RPBE gives rhombohedral ordered Ge0.5Sn0.5P0.5Sb0.5 in R3m, No. 160 (remark: doubtful: it includes the strain energy of another functional's geometry) a ΔE_f of 0.23 eV atom⁻¹.
Stillinger-Weber (force field) gives tetragonal ordered Cd0.5Hg0.5Se in P-4m2, No. 115 (biaxial ε_∥ = -4.5%, (001) plane) an average volume per atom of 26.6 Å³/atom.
GGA-PBEsol predicts that Heusler Ni2MnSn in Fm-3m, No. 225 (biaxial ε_∥ = +0.8%, (111) plane) has an average volume per atom of 13.4 Å³/atom. In experiments on unstrained Ni2MnSn (Fm-3m), the volume is 13.85 Å³/atom (diffraction).
GGA-PBE predicts that tetragonal barium aluminum niobium oxide (Ba2AlNbO6) in P4/mmm, No. 123 has a crystallographic density D_x of 6.160 g/cc, a ⟨d_NN⟩ of 2.151 Å, a lattice parameter along the a axis of 4.042 Å, a c of 8.093 Å and a mean Ba-site bond distance (CN = 12) of 2.864 Å.
MACE-MPA-0 (machine-learned potential) gives cubic ordered Sr0.5Ca0.5Hf0.5Zr0.5O3 in F-43m, No. 216 an average volume per atom of 14.3 Å³/atom.
r2SCAN+D3(BJ) gives monoclinic ordered Hf0.5Zr0.5TaSe4 in P2/m, No. 10 (biaxial ε_∥ = +3%, (001) plane) a density of states within about 0.4 eV of the Fermi energy of 0.458 states/eV per atom, an elastic strain energy of 19.63 meV atom⁻¹ and a direction-averaged in-plane stress σ_ip (positive for tension) of 4.235 GPa.
revPBE+D3(BJ) predicts that AgAlSSe in R3m has an incompressibility of 59 GPa.
DFT-LDA predicts that monoclinic ordered Cd0.25Zn0.75O in C2/m, No. 12 has a lowest zone-centre optic mode frequency (negative when imaginary) of 108.4 cm^-1.
MACE-MPA-0 (machine-learned potential) predicts that monoclinic hafnium titanium chromium nitride (Hf2TiCrN4) in P2/m, No. 10 has an incompressibility of 214 GPa.
HSE predicts that cubic cesium scandium thallium chloride (Cs2ScTlCl6) in Fm-3m, No. 225 has a computed band-gap energy of 4.55 eV.
GGA-PBE gives monoclinic scandium yttrium tantalum oxide (ScYTa2O8) in C2, No. 5 a lowest zone-centre optic mode frequency (negative when imaginary) of 104.4 cm^-1.
HSEsol predicts that rhombohedral magnesium aluminum titanium oxide (MgAl2TiO6) in R-3, No. 148 has a computed band-gap energy of 4.90 eV.